Computed values

compound, symmetry, case, experimental value, method, theoretical band gap [eV]
CoCuAl₂, No. 225, "(1 1 0) slab, 4.1 Å slab", -, HSE06 hybrid DFT, 0.00
LiInS2, Pna21, "(100) surface, 6.9 Å film", "bulk LiInS2 (Pna21): band gap = 3.56 eV (295 K, optical transmittance)", HISS, 3.36
Nb₂WMo₈, No. 12, -, -, r2SCAN meta-GGA, 0.00
BaSiGe, P213, -, -, HSE06 hybrid DFT, 0.44
CrSeBr, No. 156, -, -, HSEsol, 1.70
InGaNAs, No. 26, "(1 1 0) slab, 9.9 Å slab", -, r2SCAN meta-GGA, 0.88
Ag₂CoAlS₄, No. 5, -, -, r2SCAN meta-GGA, 0.00
K₂NaRhF₆, No. 225, "(1 1 0) slab, 5.9 Å slab", -, HISS, 5.65
Sr₂SnTiO₆, No. 225, -, -, HSE06 hybrid DFT, 4.89
MgMnSi, No. 129, "(1 0 0) slab, 5.7 Å slab", -, HSEsol, 0.00
WRu₂, No. 141, "(0 0 1) slab, 11.7 Å slab", -, MVS, 0.00
RbAu₃Se₂, No. 164, -, -, HSE06 hybrid DFT, 2.50